Rb2Ni2Si2O7 (P-31m) | PBE+U | largest spin moment on one atom: 1.810 μB
FeCl$_{3}$, two-dimensional crystal | HSE06 hybrid DFT (remark: not the ground state) | largest spin moment on one atom: 4.100 μB
HfMoSe₂Te₂, nanosheet | GGA-PBE (remark: doubtful) | largest spin moment on one atom: 0.276 μB
Sr$_{2}$FeTeO$_{6}$ (#225) | WC | largest spin moment on one atom: 3.479 μB
hübnerite (manganese tungstate) | PBE+U | largest spin moment on one atom: 4.620 μB [measured: ordered moment = 4.5 μB (wolframite, monoclinic P2/c, for Mn, 9 K, neutron diffraction)]
Li2CoMn3O8 (R3m) | BLYP+U | largest spin moment on one atom: 2.972 μB
MnS (#36), uniaxially strained by -0.5% along [001] | vdW-DF-cx | largest spin moment on one atom: 4.077 μB [measured: unstrained MnS (α, Fm-3m): ordered moment = 5 μB (for Mn, 4.2 K)]
Hf3Fe2Ge3 (Cmcm) | GGA-PBE | largest spin moment on one atom: 0.000 μB
MoVSe4 (P-6m2) | r2SCAN meta-GGA | largest spin moment on one atom: 1.058 μB
La$_{3}$FeAl$_{2}$O$_{9}$ (#123), at 12 GPa | DFT-LDA (remark: doubtful: the k-mesh, or the interpolation on it, may be too coarse) | largest spin moment on one atom: 2.251 μB
CaMnN$_{2}$ (#194), ↑↓↑↓ spin stacking of (10$\bar{1}$0) planes | rSCAN | largest spin moment on one atom: 2.893 μB
Ti$_{3}$VO$_{8}$ (#21), uniaxial [100] strain of -3%, laterally clamped | GGA-PBE | largest spin moment on one atom: 0.815 μB
HfVO$_{4}$ (#7) | r2SCAN meta-GGA | largest spin moment on one atom: 1.023 μB
NaCoF$_{4}$ (#65), (001) plane strained biaxially by -0.5% | GGA-PBEsol | largest spin moment on one atom: 3.090 μB | energy relative to the unstrained cell: 0.422 meV/atom | mean in-plane stress, positive in tension: -0.472 GPa
MnCl$_{2}$ (#12), (001) plane strained biaxially by -2% | GGA-PBEsol | largest spin moment on one atom: 4.285 μB
CdMnS2 (I-42d) | r2SCAN meta-GGA | largest spin moment on one atom: 4.279 μB
CrCl3, sheet | GGA-PBE | largest spin moment on one atom: 2.685 μB
Sr$_{6}$FeNi$_{3}$O$_{12}$ (#155) | r2SCAN meta-GGA | largest spin moment on one atom: 4.050 μB
MnBi2Se4 (C2/m) | r2SCAN meta-GGA | largest spin moment on one atom: 4.357 μB [measured: ordered moment = 3.45 μB (single crystal, for Mn, 4.2 K, single-crystal neutron diffraction)]
EuAg$_{5}$ (#191) | GGA-PBE | largest spin moment on one atom: 6.609 μB
Li4NiSi2O7 (Cc) | r2SCAN meta-GGA | largest spin moment on one atom: 1.690 μB
CdCoTe2 (P-4m2) | mBJ | largest spin moment on one atom: 2.402 μB
VNF (#65) | HSE06 hybrid DFT (remark: not the ground state) | largest spin moment on one atom: 1.272 μB
cubic RbMnF$_{3}$, (001) plane strained biaxially by +2.4% | r2SCAN meta-GGA | largest spin moment on one atom: 4.585 μB | mean in-plane stress, positive in tension: 2.919 GPa
LiCrMn$_{3}$O$_{8}$ (#160) | PBE+U | largest spin moment on one atom: 3.240 μB
tetragonal perovskite PbVO$_{3}$, (001) plane strained biaxially by +2.25% | r2SCAN meta-GGA | largest spin moment on one atom: 0.990 μB | energy relative to the unstrained cell: 7.171 meV/atom | mean in-plane stress, positive in tension: 3.575 GPa
Hf2TiVO8 (P2) | WC | largest spin moment on one atom: 0.758 μB
V$_{2}$Cr$_{2}$O$_{5}$F$_{7}$ (#5) | PBE+U | largest spin moment on one atom: 2.700 μB
SrFe2HfO6 (R3), +2% biaxial strain in the (0001) plane | r2SCAN meta-GGA | largest spin moment on one atom: 3.985 μB | energy relative to the unstrained cell: 9.635 meV/atom | mean in-plane stress, positive in tension: 6.652 GPa
AgFeC$_{2}$O$_{6}$ (#148), uniaxially strained by -3% along [0001] | r2SCAN meta-GGA (remark: not the ground state) | largest spin moment on one atom: 3.969 μB
NiO (F-43m) | HSE06 hybrid DFT | largest spin moment on one atom: 1.645 μB [measured: NiO (phase not stated): ordered moment = 1.9 μB (for Ni, antiferromagnetic ordered phase)]
cubic LaFeO$_{3}$ (#221) | HSEsol | largest spin moment on one atom: 4.248 μB [measured: LaFeO3 (orthorhombic perovskite, Pnma): ordered moment = 4.6 μB (for Fe)]